Simulation summary

[HSE06 hybrid DFT] Mg3Se5TeZn3 (C2/m): calculated VBM–CBM gap = 0.4 eV
[r2SCAN meta-GGA] MgTcF6 (R-3), at 5 GPa: calculated VBM–CBM gap = 0.0 eV
[GW (G0W0 from HSE06)] KTlO (C2/m): calculated VBM–CBM gap = 2.4 eV
[r2SCAN meta-GGA] Ni3Pd3Sn2 (P2_1/m): calculated VBM–CBM gap = 0.0 eV
[GW (G0W0 from PBE)] C4Cl4S3 (P-1), pressurized to 2 GPa: calculated VBM–CBM gap = 3.9 eV
[rev-vdW-DF2] mercuric telluride (HgTe) (Pnma): calculated VBM–CBM gap = 0.0 eV [measured: HgTe (zincblende, F-43m): band gap 0.0 eV (298 K, zero-gap, direct)]
[HSE06 hybrid DFT] Mg2N4SiSn (I-42m): calculated VBM–CBM gap = 2.8 eV
[rMS-RPBEl] B2CaPt6 (P6/mmm), pressurized to 1.5 GPa: calculated VBM–CBM gap = 0.0 eV
[r²SCAN+SOC] Hf2WSi2Ge (Cmmm): calculated VBM–CBM gap = 0.0 eV
[M06-2X] PtS6Zr2 (P-31m), biaxial ε_∥ = +1%, (0001) plane: calculated VBM–CBM gap = 4.3 eV
[HSE06 hybrid DFT] Al3As2GaP2 (Amm2), biaxial ε_∥ = -1.6%, (010) plane: calculated VBM–CBM gap = 1.8 eV
[r²SCANh] AlBi2Ga (Pmm2), biaxial ε_∥ = -1.5%, (001) plane: calculated VBM–CBM gap = 0.2 eV
[HSE06+D3] C8H16N2O8S2 (P-1), -1.5% axial strain along [001] at fixed cross-section: calculated VBM–CBM gap = 4.7 eV
[HSEsol] RbAlPH (P63mc): calculated VBM–CBM gap = 2.9 eV
[DFT-LDA] Cs2HgSe2 (C2/m): calculated VBM–CBM gap = 1.5 eV [measured: Cs2HgSe2 (Pbam): optical gap 3.0 eV (at an unstated temperature, by diffuse reflectance, on a powder)]
[HSE06@PBE] Mo2SSe3 (P3m1), -3% biaxial strain in the (0001) plane: calculated VBM–CBM gap = 1.4 eV
[B3LYP] stannite-type Cu2SiTe4Zn: calculated VBM–CBM gap = 1.2 eV [measured: band gap 1.47 eV (tetragonal)]
[DFT (PBEsol)] manganese(II) hexafluorotitanate (MnTiF6) (Fm-3m), biaxial ε_∥ = -1%, (111) plane (remark: doubtful): calculated VBM–CBM gap = 1.0 eV
[HSE06+D3(BJ)] Pt2S2Se4Sn (P3m1), -0.75% [0001] uniaxial strain: calculated VBM–CBM gap = 0.0 eV
[HSE06 hybrid DFT] hexagonal WC (P-6m2), +1.5% biaxial strain in the (11-20) plane, other dimensions held: calculated VBM–CBM gap = 0.0 eV [measured: unstrained WC (P-6m2): band gap 0 eV (a metal, no gap)]
[sX-LDA] LaRbSe2 (R-3m), in the RbLaS2 lattice: calculated VBM–CBM gap = 2.3 eV
[HSE06 hybrid DFT] CaNb2O6Sr (Pmn2_1): calculated VBM–CBM gap = 0.0 eV
[vdW-DF3-opt2] S4SnW (Cm), in the WSnSe4 lattice: calculated VBM–CBM gap = 0.0 eV
[optB88-vdW] Si2C3 (Imm2): calculated VBM–CBM gap = 0.0 eV
[HSE06 hybrid DFT] HfTiSe4 (C2/m): calculated VBM–CBM gap = 0.5 eV
[DFT (PBEsol)] AgCo6Cu (Pmm2), pressurized to 5 GPa: calculated VBM–CBM gap = 0.0 eV
[DFT (PBEsol)] Al4AsPSb2 (Cm), +3% axial strain along [001] at fixed cross-section: calculated VBM–CBM gap = 0.8 eV
[PBEsol+DMFT] Ge2IrNiSc (I-4m2): calculated VBM–CBM gap = 0.0 eV
[DFT-LDA] Au2Ga2LaPd (P-3m1): calculated VBM–CBM gap = 0.0 eV
[HSE06+D3] Cl6NS2Sb (Immm), pressurized to 8 GPa: calculated VBM–CBM gap = 2.1 eV
[HSE06 hybrid DFT] InPdSb4 (P4/mmm), in the PdAgSb4 lattice: calculated VBM–CBM gap = 0.0 eV
[r2SCAN meta-GGA] HfMo2N4V (P3m1), biaxial ε_∥ = -1%, (0001) plane: calculated VBM–CBM gap = 0.0 eV